According to GGA-PBE, monoclinic Ti$_2$SiGe (C2/m, No. 12) has a D(E) averaged from about 0.2 eV below to about 0.2 eV above E$_F$ of 0.532 states/eV per atom, a shear modulus (VRH average) of 53.91 GPa and a Young's modulus (Voigt–Reuss–Hill average) of 141.1 GPa.
According to r²SCAN, monoclinic SnSi$_3$C$_2$Ge$_2$ (Pm, No. 6) ((010)-plane biaxial strain: +0.8%) has a longest Sn bond length in the first coordination shell of 2.260 Å and a perpendicular strain ε$_⊥$ along the (010) normal of -0.372 %.
According to WC, B2 PtMn (Pm$\bar{3}$m, No. 221) (remark: not the ground state) has a volume per atom of 14.6 Å³/atom. When PtMn (P4/mmm) is measured, the volume is 13.79 Å³/atom (diffraction).
According to r²SCAN, trigonal Sc$_2$GaN$_3$ (P$\bar{3}$m1, No. 164) ((0001)-plane biaxial strain: +1.2%) has a cell parameter a of 3.174 Å, a cell parameter along the c axis of 7.499 Å, a calculated density of 5.119 g/cm^3, a mean NN distance of 2.207 Å, a shortest Sc nearest-neighbour distance of 2.229 Å and a longest Sc bond length in the first coordination shell of 2.249 Å.
According to LDA+U, PbMnI₄ (R-3m) ((0001) in-plane biaxial strain of -0.5%) has a magnetization M of 0.83 μB per atom.
At the GGA-PBE level, a 2D sheet of TiSe$_2$ (titanium(IV) selenide) (ε$_{biax}$ = -1% in plane) shows a D(E) averaged from about 0.2 eV below to about 0.2 eV above E$_F$ of 0.297 states/eV per atom, a strain-induced change in total energy of 2.237 meV atom⁻¹ and a mean in-plane 2D stress (positive = tensile) of -0.698 N/m.
At the PBE+U level, Sr5VCr4O14 (P-3m1) shows a magnetization M of 0.04 μB per atom.
At the WC level, cubic AgAu$_2$In (F$\bar{4}$3m, No. 216) (fixed AgCu$_2$In cell) shows a D(E) averaged from about 0.2 eV below to about 0.2 eV above E$_F$ of 0.225 states/eV per atom and a mean Fermi speed of 14.99 10⁵ m/s.
At the PET-OMAD-S (machine-learned potential) level, rhombohedral Ag (metallic silver) (R$\bar{3}$m, No. 166) ([1$\bar{1}$00] axis strained uniaxially by -1.5%) shows a volume per atom of 16.5 Å³/atom. In experiments on unstrained Ag (Fm-3m), the volume is 16.87 Å³/atom (diffraction).
According to DFT-LDA, trigonal Re$_2$S$_3$Se (P3m1, No. 156) has a volume per atom of 16.9 Å³/atom.
At the PET-OMat-S (machine-learned potential) level, orthorhombic PrLaAl$_2$Si$_2$ (Imm2, No. 44) shows a lowest q = 0 optical phonon frequency ν$_{opt}$ (minus sign if imaginary) of 102.6 1/cm.
According to r²SCAN+rVV10, trigonal InGa$_3$Se$_3$S (P3m1, No. 156) (4 GPa) (remark: without LO-TO splitting) has an ω$_{max}$(Γ) of 340 1/cm.
According to PBEsol+D3, alpha-beryllium dichloride ((001)-plane biaxial strain: +3.6%, cell clamped out of plane) has an average electron effective mass of 0.37 m_e.
At the SevenNet-l3i5 (machine-learned potential) level, trigonal In$_3$AlN$_4$ (P3m1, No. 156) shows a volume per atom of 14.7 Å³/atom.
According to GFN1-xTB (tight binding), CaF2-type nickel disilicide (3 GPa) has a lowest q = 0 optical phonon frequency ν$_{opt}$ (minus sign if imaginary) of 191.2 1/cm.
At the PET-MAD-S 1.6 (machine-learned potential) level, Sn₄SSeTe₂ (P2/m) shows an E$_{form}$ of -0.33 eV/atom.
At the GGA-PBEsol level, trigonal La$_2$ScIn$_9$ (P$\bar{3}$m1, No. 164) ((0001)-plane biaxial strain: +3%, cell clamped out of plane) shows a mean NN distance of 3.232 Å, a shortest In nearest-neighbour distance of 3.194 Å and a longest In bond length in the first coordination shell of 3.461 Å.
At the HSE06@PBE level, rhombohedral Zn$_2$HfSnO$_6$ (R3, No. 146) shows a theoretical band gap of 4.54 eV.
At the r²SCAN level, cubic GaSb (gallium(III) antimonide) (Pa$\bar{3}$, No. 205) shows a D(E) averaged from about 0.4 eV below to about 0.4 eV above E$_F$ of 0.134 states/eV per atom.
According to PBE+D3(BJ), rhombohedral TiSeTe (R3m, No. 160) has a calculated density of 5.962 g/cm^3, a mean NN distance of 2.625 Å, a cell parameter a of 3.549 Å and an average Ti-site bond length (6 nearest neighbors) of 2.667 Å. In experiments on TiSeTe (CdI2 type, P-3m1), the density is 5.79 g/cm³ (X-ray diffraction).
According to DFT-LDA, HfTiCl6 (P312) (at 3 GPa) has a volume per atom of 20.1 Å³/atom.
According to revTPSS, Ba₂RuSnO₆ (P4/mmm) (ε = +2% along [100], all other strain components zero) has a magnetization M of 0.22 μB per atom.
At the PET-OMAD-S (machine-learned potential) level, cubic LiGa$_2$ (Fm$\bar{3}$m, No. 225) (fixed AuGa$_2$ cell) shows a lowest q = 0 optical phonon frequency ν$_{opt}$ (minus sign if imaginary) of 78.23 1/cm.
At the PET-OMAD-S (machine-learned potential) level, trigonal In$_2$Ga$_3$BN$_6$ (P3m1, No. 156) shows a volume per atom of 11.8 Å³/atom.
According to GGA-PBEsol, orthorhombic PbZrO$_3$ (lead(II) zirconate) (Amm2, No. 38) has a theoretical direct band gap of 2.851 eV.
At the GGA-PBEsol level, Co2PtCu4 (R3m) (-1.2% biaxial strain in the (0001) plane) shows a D(E) averaged from about 0.2 eV below to about 0.2 eV above E$_F$ of 0.762 states/eV per atom, a spin polarisation of the electronic states near the Fermi level of -56.40 %, a largest local magnetic moment (spin contribution) of 1.724 Bohr magnetons, a strain-induced change in total energy of 4.722 meV atom⁻¹ and an average in-plane normal stress (+ tensile, − compressive) of -5.242 GPa.
At the EAM (force field) level, tetragonal Fe$_2$Pt$_3$Co$_3$ (P4mm, No. 99) shows an elastic modulus C$_{44}$ of 99.14 GPa, a Poisson's ratio ν$_H$ in the Hill approximation of 0.373, a v$_L$ (polycrystal) of 4.269 km s⁻¹, a transverse sound velocity v$_t$ of the polycrystalline aggregate of 1.922 km s⁻¹ and a Θ$_D$ (elastic) of 278.9 K.
At the GFN1-xTB (tight binding) level, cubic Sn$_7$Ge (P$\bar{4}$3m, No. 215) ((110)-plane biaxial strain: -1.5%) shows a volume per atom of 32.1 Å³/atom.
At the GGA-PBE level, monoclinic HfTiSi$_2$ (P2$_1$/m, No. 11) ([100] axis strained uniaxially by -2.4%) shows a longest Ti bond length in the first coordination shell of 2.814 Å and an average strain perpendicular to the loading direction of 0.582 %.
At the GGA-PBEsol level, rhombohedral AgBiSeTe (R3m, No. 160) shows an E$_{form}$ of -0.07 eV/atom.
At the PET-OMat-S (machine-learned potential) level, A-type yttrium sesquioxide shows a volume per atom of 13.7 Å³/atom. In experiments on Y2O3 (Ia-3), the volume is 14.87 Å³/atom (diffraction).
According to GGA-PBE, InBN2 (Cm) has a calculated density of 6.141 g/cm^3, a mean NN distance of 1.744 Å, a cell parameter a of 11.19 Å, a b-axis length of 2.999 Å, a cell parameter along the c axis of 5.523 Å and a conventional unit cell angle β of 116.3 deg.